DFT results

Task: estimate the LDA result for KNaTeBr₄Cl₂ (C2) (remark: doubtful: it relaxed to a cell whose proportions differ from the given one's by over 8%).
Answer: calculated E_gap 2.36 eV

Task: estimate the PBEsol+D3(BJ) result for K₄SeTe (P4/mmm).
Answer: calculated E_gap 1.96 eV

Task: estimate the HSE06 result for SnGe (P-6m2) (-3% axial strain along [0001] at fixed cross-section).
Answer: calculated E_gap 0.00 eV

Task: estimate the r2SCAN+rVV10 result for Ti2Mo2Se5Te3 (P3m1) (+3% biaxial strain in the (0001) plane, other dimensions held).
Answer: calculated E_gap 0.00 eV

Task: estimate the LDA result for MgCdPt₂In₂ (P-4m2) (under biaxial strain of +1% in the (001) plane).
Answer: calculated E_gap 0.00 eV

Task: estimate the r2SCAN result for Ti₂PdSi₂ (Immm).
Answer: calculated E_gap 0.00 eV

Task: estimate the HSEsol result for Mg₃CdSSeTe₂ (Cm) (at p = 2 GPa).
Answer: calculated E_gap 2.35 eV

Task: estimate the r2SCAN+D3(BJ)-ATM result for SrZn₂F₆ (P-31m) (-1% strain applied along the [1-100] axis).
Answer: calculated E_gap 5.40 eV

Task: estimate the HSE06 result for Ba2ZrSnO6 (Fm-3m).
Answer: calculated E_gap 5.94 eV
In experiments on BaZr0.5Sn0.5O3 (alloy, Pm-3m), the band gap is 4.2 eV (UV-vis diffuse reflectance at room temperature).

Q: What does PBEsol give for 21R-SiC (+3.6% strain applied along the [1-100] axis)?
A: The calculated E_gap is 1.47 eV.
In experiments on unstrained SiC (21R, R3m), the band gap is 2.86 eV (4.2 K, indirect, exciton gap (exciton binding energy not added)).

Q: What does HISS give for IrGaGe (F-43m) (with the lattice vectors of CoGaGe)?
A: The calculated E_gap is 0.00 eV.

Task: estimate the r2SCAN+SOC result for PdAs2 (C2/c).
Answer: calculated E_gap 0.53 eV

Q: What does HISS give for HfSeTe (P-3m1)?
A: The calculated E_gap is 0.00 eV.

Task: estimate the HSE06 result for CeIrPt (Imma).
Answer: calculated E_gap 0.00 eV

Task: estimate the HISS result for NbTiMo4 (P3m1).
Answer: calculated E_gap 0.00 eV

Task: estimate the LDA result for Mg₄SeTe₃ (I-42m).
Answer: calculated E_gap 2.22 eV

Q: What does LDA give for Ga₃AlAsSb₃ (P3m1) (-2% strain applied along the [11-20] axis)?
A: The calculated E_gap is 0.00 eV.

Q: What does rVV10+U give for Cd3TeS2 (C2)?
A: The calculated E_gap is 0.25 eV.

Q: What does AM05 give for B₄N₂AsP (Pm) (at p = 3 GPa)?
A: The calculated E_gap is 0.00 eV.

Q: What does HSE06 give for Cs₂Na₃LiP₂ (Pm)?
A: The calculated E_gap is 1.09 eV.

Q: What does LDA give for Na₂PdC₂ (P-3m1) (-1.2% strain applied along the [0001] axis)?
A: The calculated E_gap is 0.58 eV.
When unstrained Na2PdC2 (P-3m1) is measured, the smallest direct gap is 2.09 eV (powder, diffuse reflectance).

Task: estimate the r2SCAN result for Al₇As₅Sb₂ (I-4m2).
Answer: calculated E_gap 1.36 eV

Task: estimate the RS-DDH result for ε-InSe (P-6m2) (+1.5% axial strain along [11-20] at fixed cross-section).
Answer: calculated E_gap 1.09 eV
As measured, unstrained InSe (P-6m2) has a band gap of 1.31 eV (4 K, near-band-edge photoluminescence peak).

Q: What does rSCAN give for Au₂ZnGeTe₄ (I-42m)?
A: The calculated E_gap is 0.00 eV.

Task: estimate the r2SCAN+rVV10 result for Co₃NiGeSi₃ (R3).
Answer: calculated E_gap 0.00 eV

Task: estimate the HISS result for Sc₂CF₂ (R-3m) (+2.25% (0001) biaxial strain, out-of-plane dimension fixed).
Answer: calculated E_gap 2.42 eV

Q: What does HSE06 give for Cs2Cd2SPo2 (C2/m)?
A: The calculated E_gap is 1.72 eV.

Task: estimate the rMS-RPBEl result for GaN (+1.2% strain applied along the [11-20] axis).
Answer: calculated E_gap 1.83 eV
Measurements on unstrained GaN (hexagonal, P63mc) find a band gap of 3.4 eV.

Task: estimate the HSE06 result for YSc₂InN₄ (P4mm) (+2.25% (001) biaxial strain, out-of-plane dimension fixed).
Answer: calculated E_gap 1.50 eV

Task: estimate the HSE06 result for Ag2LiAsTe4 (I-4).
Answer: calculated E_gap 0.62 eV

Task: estimate the LDA result for Li₄Cl₃Br (Pm-3m).
Answer: calculated E_gap 5.64 eV

Q: What does revTPSS give for Ti₃In (Pm-3m)?
A: The calculated E_gap is 0.00 eV.